DFT results

L12 Ru3Nb, under biaxial strain of -2.4% in the (001) plane / r2SCAN (remark: without LO-TO splitting) / highest Γ-point phonon frequency: 217 cm⁻¹
ZrTaNbN3 (space group Imm2) / LDA / E_form: -1.65 eV/atom
Al2Cu5Ni (space group R-3m), under biaxial strain of -3% in the (11-20) plane / PBEsol / density of states within about 0.2 eV of the Fermi energy: 0.303 states/eV per atom / average in-plane stress (tensile positive): -11.12 GPa
CaBaF2Cl2 (space group R-3m) / HSE06@PBE / calculated band-gap energy: 5.34 eV
Bi2Te2Se, 2D sheet / PBE+D3 / calculated band-gap energy: 0.90 eV
zinc blende ZnSe (space group F-43m), under biaxial strain of +2% in the (111) plane / PBE / energy difference ΔE with respect to the unstrained lattice: 6.339 meV/atom / average in-plane stress (tensile positive): 2.205 GPa
TaYO4 (space group P2_1) / LDA / calculated band-gap energy: 3.01 eV [experiment: TaYO4 (P2/c): optical gap 5.1 eV (at an unstated temperature, from absorption and luminescence, on a powder)]
TiGeO4 (space group Cmmm), with the lattice vectors of SiGeO4 / HSEsol / calculated minimum vertical band gap: 3.171 eV
Sr2HfTiO6 (space group C2/m) / LDA (remark: doubtful) / reciprocal of the direction-averaged inverse hole effective mass: 1.751 m0
wurtzite SiC, wurtzite-type initial configuration / r2SCAN (remark: doubtful: it includes the strain energy of another functional's geometry) / E_form: -0.36 eV/atom [experiment: SiC (phase not stated): formation enthalpy -65.3 kJ/mol, or -0.338 eV/atom (298 K)]
HfN (space group P6_3/mmc), +3.6% strain along [0001], no Poisson relaxation / r2SCAN (remark: without LO-TO splitting) / highest Γ-point phonon frequency: 576 cm⁻¹
YLaO3 (space group P3m1) / SCAN (remark: doubtful: it includes the strain energy of another functional's geometry) / E_form: -3.83 eV/atom
Nb3Sr2BaO9 (space group P4/mmm) / SevenNet-0 (machine-learned potential) / polycrystalline shear modulus in the Voigt-Reuss-Hill approximation: 69.50 GPa / Young's modulus (Voigt–Reuss–Hill average): 183.5 GPa / elastic stiffness coefficient c11: 309.1 GPa / elastic stiffness coefficient c12: 101.7 GPa / elastic stiffness coefficient c13: 100.9 GPa / elastic stiffness coefficient c33: 307.4 GPa
PbSnO3 (space group Cmcm) / MACE-MPA-0+D3(BJ) (machine-learned potential) / polycrystalline shear modulus in the Voigt-Reuss-Hill approximation: 46.39 GPa / Young's modulus (Voigt–Reuss–Hill average): 118.1 GPa / Voigt-Reuss-Hill Poisson ratio ν_VRH: 0.273
Hf2CaBaO6 (space group Pm), with the lattice vectors of BaCaTi2O6 / PBEsol (remark: doubtful) / reciprocal of the direction-averaged inverse hole effective mass: 0.823 m0
Na2HCl (space group R-3m) / PBE / E_form: -0.97 eV/atom
CoPd2NiGe4 (space group Pm), -0.5% biaxial strain in the (001) plane / MACE-MPA-0 (machine-learned potential) / mean atomic volume: 14.8 Å³ per atom
TaGe (space group P6_3/mmc) / MS2 / density of states within about 0.2 eV of the Fermi energy: 0.477 states/eV per atom
Zn2Ge2AsP3 (space group C2), at 6 GPa / r2SCAN / calculated band-gap energy: 1.28 eV
B1 ScS / optB88-vdW / density of states within about 0.2 eV of the Fermi energy: 0.543 states/eV per atom / average Fermi velocity: 7.108 10⁵ m/s / polycrystalline shear modulus in the Voigt-Reuss-Hill approximation: 57.66 GPa / Young's modulus (Voigt–Reuss–Hill average): 145.9 GPa / elastic stiffness coefficient c11: 251.6 GPa / elastic stiffness coefficient c12: 29.71 GPa
Al3Ga2InN6 (space group Cm), under biaxial strain of -2.4% in the (010) plane / PBE+D3 / m_e*: 0.24 m0
rock salt InN, uniaxial strain ε = +1.5% along [001] / GFN1-xTB (tight binding) / mean atomic volume: 14.5 Å³ per atom [experiment: unstrained InN (P63mc): volume 15.39 Å³/atom (diffraction)]
InCu2Sb (space group Pmma) / LDA / density of states within about 0.2 eV of the Fermi energy: 0.328 states/eV per atom
Bi2ZnCa2 (space group Ibam) / PBE / density of states within about 0.2 eV of the Fermi energy: 0.099 states/eV per atom